DFT results

Compound, Method, Result, expt.
L12 ZrRh₃, revPBE, shear modulus of a randomly oriented polycrystal 108 GPa; isotropic modulus of elasticity E 275 GPa; ν_iso 0.273; elastic stiffness coefficient c11 304 GPa; elastic stiffness coefficient c12 151 GPa; elastic stiffness coefficient c13 151 GPa, -
wurtz-stannite copper zinc silicon sulfide, PBE+D3, cell volume per atom 18 Å^3/atom, "volume = 18.26 Å³/atom (296 K, diffraction)"